{"formula": "CaCo2Sb2O8", "sg": "Cmc21", "case": "double counting: following, bands: pbesol, kelvin: 600, wavelength: 633", "xc": "PBEsol+DMFT at 600 K with no U on the anions", "paramagnetic band gap in the DMFT optical calculation [eV]": 1.0, "DMFT-calculated reflectivity R at λ = 633 nm [%]": 13, "DMFT absorption coefficient at 633 nm [per μm]": 1.0, "E(α = 5 μm⁻¹) in DMFT (insulator) [eV]": 2.8, "DMFT-calculated solar absorptivity at a film thickness of 200 nm [%]": 21}
{"formula": "rock-salt ScSe", "sg": "Fm-3m", "xc": "isotropic Eliashberg theory in r²SCAN", "isotropic Eliashberg Tc [K]": 10.1}
{"formula": "monoclinic WHfRbCsB2O9", "sg": "C2", "xc": "HSE06", "theoretical direct band gap [eV]": 5.73}
{"formula": "monoclinic IrRhGd2B4", "sg": "P21/m", "xc": "HSE06", "theoretical VBM–CBM gap [eV]": 0.00}
{"formula": "Li2ScHO2", "sg": "P-3m1", "case": "element: H", "xc": "r²SCAN, harmonic", "one-dimensional root-mean-square displacement of hydrogen at 298 K from r2SCAN [angstrom]": 0.161}
{"formula": "MnIr2Se4", "sg": "P2/m", "xc": "HSE06", "theoretical direct band gap [eV]": 0.47}
{"formula": "tetragonal ZnAgPt2", "sg": "P4/mmm", "xc": "r²SCAN", "crystal density [g/cc]": 15.41, "atomization energy per atom [eV atom⁻¹]": 4.25, "Fermi-level density of states [per eV per atom]": 0.304}
{"formula": "orthorhombic Co4YLu", "sg": "Immm", "xc": "r²SCAN, at 300 K with vibrations", "r2SCAN volume at 300 K including vibrational effects [Å^3/atom]": 17.22}
{"formula": "Ge2TeI2", "sg": "R-3m", "xc": "r²SCAN", "bulk modulus B [GPa]": 17}
{"formula": "cubic NiN2O6", "sg": "Pa-3", "case": "temperature: 300", "xc": "Boltzmann equation in r²SCAN+U", "mean relative phonon linewidth at 300 K (BTE, r2SCAN+U) [%]": 3.87, "coherence fraction κC/κL at 300 K (r2SCAN+U, BTE) [%]": 23.33}
{"formula": "La2Bi4O9", "sg": "C2", "xc": "r²SCAN", "net magnetic moment μ [μB per atom]": 0.00}
{"formula": "AgGeTaO5", "sg": "C2/c", "xc": "r²SCAN", "rigidity modulus [GPa]": 39, "E-modulus [GPa]": 105}
{"formula": "orthorhombic V2CaO5", "sg": "Pmmn", "case": "temperature: 300", "xc": "Boltzmann equation in r²SCAN+U", "mean relative phonon linewidth at 300 K (r2SCAN+U) [%]": 1.6, "coherence fraction κC/κL at 300 K (r2SCAN+U, BTE) [%]": 4.74}
{"formula": "zinc blende ZnS", "case": "spin-paired calculation", "xc": "r²SCAN+rVV10", "volume [Å^3/atom]": 19.3, "experimental value": "ZnS (F-43m): volume = 19.78 Å³/atom (diffraction)"}
{"formula": "tetragonal ZnLa2BaTe4S", "sg": "I4/mcm", "xc": "r²SCAN", "volume [Å^3/atom]": 31.7}
{"formula": "1T-PtS2", "sg": "P-3m1", "xc": "HSE06 with spin-orbit coupling where it matters, over all directions", "CBM effective mass [m0]": 0.38}